DFT results

formula	space group	system	theory	remark	result	measured
Zr6C2N	P-31m	-	optB88-vdW	-	density of states within about 0.2 eV of the Fermi level 0.940 states/eV per atom	-
TiAgB	Cmcm	-	SCAN	-	density of states within about 0.2 eV of the Fermi level 0.396 states/eV per atom	-
MnPd5	P-62m	+4.5% shear strain between [1-100] and [11-20]	r²SCAN	not the ground state	density of states within about 0.2 eV of the Fermi level 0.883 states/eV per atom; spin polarisation near the Fermi level -33.47 %; largest spin moment on one atom 4.228 μB	-
TiPtS2Te2	P3m1	on the lattice of SnPtS2Te2	HSE06	-	density of states within about 0.2 eV of the Fermi level 0.355 states/eV per atom	-
ScSnN	P-6m2	-	PBEsol	-	density of states within about 0.2 eV of the Fermi level 0.258 states/eV per atom	-
GeSiC	P3m1	at 6 GPa	PBEsol	-	density of states within about 0.2 eV of the Fermi level 0.225 states/eV per atom	-
FeIr7	Fm-3m	-	r²SCAN	not the ground state; doubtful	density of states within about 0.2 eV of the Fermi level 0.700 states/eV per atom	-
CoAl3	P4/mmm	-	BEEF-vdW	-	density of states within about 0.2 eV of the Fermi level 0.476 states/eV per atom; mean Fermi velocity 5.676 10⁵ m/s; shear modulus (Hill average) 30.12 GPa; Young's modulus (Hill average) 82.73 GPa; elastic constant C11 211.4 GPa; elastic constant C12 70.47 GPa	-
Ga2At3	I41/amd	-0.75% biaxial strain in the (110) plane	r²SCAN	doubtful	density of states within about 0.2 eV of the Fermi level 0.141 states/eV per atom	-
Y2Zn6Mg	P-3m1	-	PBEsol	-	density of states within about 0.2 eV of the Fermi level 0.689 states/eV per atom; elastic constant C11 90.82 GPa; elastic constant C12 59.06 GPa; elastic constant C13 63.79 GPa; elastic constant C33 107.5 GPa; elastic constant C44 23.66 GPa	-
Mg2TiZn6	P6/mmm	-	BEEF-vdW	-	density of states within about 0.2 eV of the Fermi level 0.559 states/eV per atom	-
Ta3In	P63/mmc	-	HSE06	-	density of states within about 0.2 eV of the Fermi level 0.829 states/eV per atom	-
TaNi5	P-62m	-4.5% uniaxial strain along [0001]	OFR2	doubtful: the average over energy may be far from the value at the Fermi level itself, and can even change the other way	density of states within about 0.2 eV of the Fermi level 0.747 states/eV per atom	-
Sr2GaSi	Amm2	-	PBEsol	-	density of states within about 0.2 eV of the Fermi level 0.448 states/eV per atom; mean Fermi velocity 3.075 10⁵ m/s; Drude plasma energy (mean over directions) 2.086 eV; resistivity times mean free path, ρλ (mean over directions) 39.58 10⁻¹⁶ Ω m²	-
SrRuO3	I4/mcm	+2% uniaxial strain along [001]	HSE06	-	density of states within about 0.2 eV of the Fermi level 0.165 states/eV per atom; spin polarisation near the Fermi level -99.81 %; largest spin moment on one atom 1.254 μB; energy relative to the unstrained cell 3.354 meV/atom; uniaxial stress, positive in tension 4.548 GPa	unstrained SrRuO3 (Pnma): ordered moment = 1.4 μB (for Ru, neutron powder diffraction)
BaIr2Pd	R3m	-	vdW-DF-C09	-	density of states within about 0.2 eV of the Fermi level 1.064 states/eV per atom; mean Fermi velocity 2.360 10⁵ m/s	-
TaW2Mo	Pm	-	r²SCAN	-	density of states within about 0.2 eV of the Fermi level 0.354 states/eV per atom; mean Fermi velocity 7.748 10⁵ m/s; Drude plasma energy (mean over directions) 6.541 eV; resistivity times mean free path, ρλ (mean over directions) 10.60 10⁻¹⁶ Ω m²	-
Ca3Ag2	P-3m1	-	r²SCAN	-	density of states within about 0.2 eV of the Fermi level 0.844 states/eV per atom; Drude plasma energy (mean over directions) 3.914 eV; Drude plasma energy (in the basal plane) 3.804 eV; Drude plasma energy (along c) 4.124 eV; resistivity times mean free path, ρλ (mean over directions) 16.52 10⁻¹⁶ Ω m²; resistivity times mean free path, ρλ (in the basal plane) 16.88 10⁻¹⁶ Ω m²	-
Lu2CrAuC	P4/mmm	at 4 GPa	r²SCAN	-	density of states within about 0.2 eV of the Fermi level 0.334 states/eV per atom; spin polarisation near the Fermi level 25.83 %	-
LuNiAs	P63/mmc	-	OFR2	doubtful	density of states within about 0.2 eV of the Fermi level 0.368 states/eV per atom	-
PtIrGe2	Pmc21	-	LDA	-	density of states within about 0.2 eV of the Fermi level 0.154 states/eV per atom	-
ScSi2	P6/mmm	-	r²SCAN-L	-	density of states within about 0.2 eV of the Fermi level 0.630 states/eV per atom; mean Fermi velocity 6.067 10⁵ m/s	-
NbAu2	Cmcm	-	BEEF-vdW	-	density of states within about 0.2 eV of the Fermi level 0.549 states/eV per atom	-
Li2MgSnTe4	P2/m	-	PBEsol	-	density of states within about 0.2 eV of the Fermi level 0.480 states/eV per atom	-